Simulation summary

Crystal  Space group  System  experiment  Functional  Remark  Result
Zn4S3Te  Cm  -  -  AM05  doubtful: it includes the strain energy of another functional's geometry  E_f -0.61 eV atom⁻¹
trigonal CdMg3S2Se2  P3m1  -  -  PET-OMAD-S (machine-learned potential)  -  VRH shear modulus G 14.23 GPa; Hill-averaged Young's modulus 39.09 GPa; elastic tensor component C11 71.85 GPa; elastic tensor component C12 45.25 GPa; elastic tensor component C13 37.60 GPa; elastic tensor component C33 79.74 GPa
LaBiAl2O6  R32  -  -  DFT-LDA  doubtful: it includes the strain energy of another functional's geometry  E_f -3.14 eV atom⁻¹
rhombohedral As2Cl12Cs4Mg  R-3m  +1% (10-10) biaxial strain  -  DFT (PBEsol)  -  total energy per atom referenced to zero strain 0.414 meV atom⁻¹; average in-plane stress (tensile positive) 0.310 GPa
hexagonal MgNa2Sn  P63/mmc  -  a = 5.049, c = 10.095 Å (293 K, diffraction)  DFT (PBEsol)  -  density 2.887 g/cm^3; average distance from each atom to its closest neighbor 3.091 Å; unit cell dimension a 5.021 Å; cell length c 9.956 Å; mean Mg-site bond distance (CN = 3) 2.899 Å
orthorhombic Nb2Si8TaZr  C222  +1.2% (001) biaxial strain  -  DFT (PBE)  -  mean atomic volume 15.4 Å³ per atom
triclinic HfO8Zr3  P1  -  -  SevenNet-l3i5 (machine-learned potential)  -  VRH shear modulus G 83.09 GPa; Hill-averaged Young's modulus 216.0 GPa; Poisson's ratio from the Hill-averaged bulk and shear moduli 0.300; longitudinal wave velocity of the polycrystalline aggregate 6.617 km s⁻¹; aggregate shear-wave velocity V_S 3.539 km s⁻¹; elastic Debye temperature θ_D 512.6 K
tetragonal Ba2O6TaZr  P4/mmm  -  -  CHGNet 0.3.0 (machine-learned potential)  -  mean atomic volume 14.8 Å³ per atom
rock salt PbTe  Fm-3m  -  smallest direct gap = 0.32 eV (rocksalt, 300 K, direct)  GW (G0W0@PBE)  -  theoretical E_g (direct) 1.161 eV
OsIrS4  P2/m  -  -  DFT (PBE)  doubtful: it includes the strain energy of another functional's geometry  E_f -0.27 eV atom⁻¹
tetragonal NbRu2Ta  P4/mmm  -  -  DFT-LDA  -  average DOS within approximately ±0.2 eV of the Fermi level 0.890 states/eV per atom
hexagonal C7PbSi4  P-6  using the GeSi4C7 cell parameters  -  HSE06@PBE  -  theoretical E_g (direct) 0.810 eV